Zr2TiCu (P4/mmm), +2% biaxial strain in the (100) plane
functional: HSE06
calculated band gap: 0.00 eV

SnGe5 (Imm2, #44)
functional: HSEsol
remark: doubtful
calculated band gap: 0.36 eV

rock-salt indium arsenide, (001) in-plane biaxial strain of -2%
functional: PBEsol
calculated band gap: 0.00 eV
measured: unstrained InAs (zinc blende, F-43m): band gap 0.36 eV

Sr3SiO (Imma, #74)
functional: HSE06
calculated band gap: 0.56 eV
measured: Sr3SiO (Pnma): optical gap 0.84 eV (from a Tauc plot for a direct gap, at room temperature, by diffuse reflectance, on a pressed powder)

selenium dioxide (Pmc21, #26), +1% strain applied along the [010] axis
functional: HSE06+D3
calculated band gap: 5.19 eV

HfSc3Ir2 (Fmm2, #42), in the HfSc3Co2 lattice
functional: HSEsol
calculated band gap: 0.00 eV

In4AlPAs4 (R3m, #160), -3% strain applied along the [11-20] axis
functional: PBEsol0
calculated band gap: 1.45 eV

Sr2Ru4Ge2AsP (Amm2, #38)
functional: MGGAC
calculated band gap: 0.00 eV

SrAu2Zn2 (Fmmm, #69)
functional: r²SCAN
calculated band gap: 0.00 eV

In2GaAl3As6 (C222, #21)
functional: PBEsol
calculated band gap: 0.78 eV

Sn2S3Te (Pmn21)
functional: HSE06
calculated band gap: 0.00 eV

TiZn2Ge (P4/mmm, #123), in the HfZn2Ge lattice
functional: r²SCAN
calculated band gap: 0.00 eV

TiNbN2 (I41/amd)
functional: HSE06
calculated band gap: 0.00 eV

ordered Mg0.5Cd0.5Te (P-4m2, #115), (001) in-plane biaxial strain of +1.2%
functional: GW (G₀W₀@r²SCAN)
calculated band gap: 2.62 eV

Ti6CSb2 (P-62m, #189)
functional: BLYP
calculated band gap: 0.00 eV

Ra2MgF6 (I4/mmm, #139)
functional: LDA
calculated band gap: 6.15 eV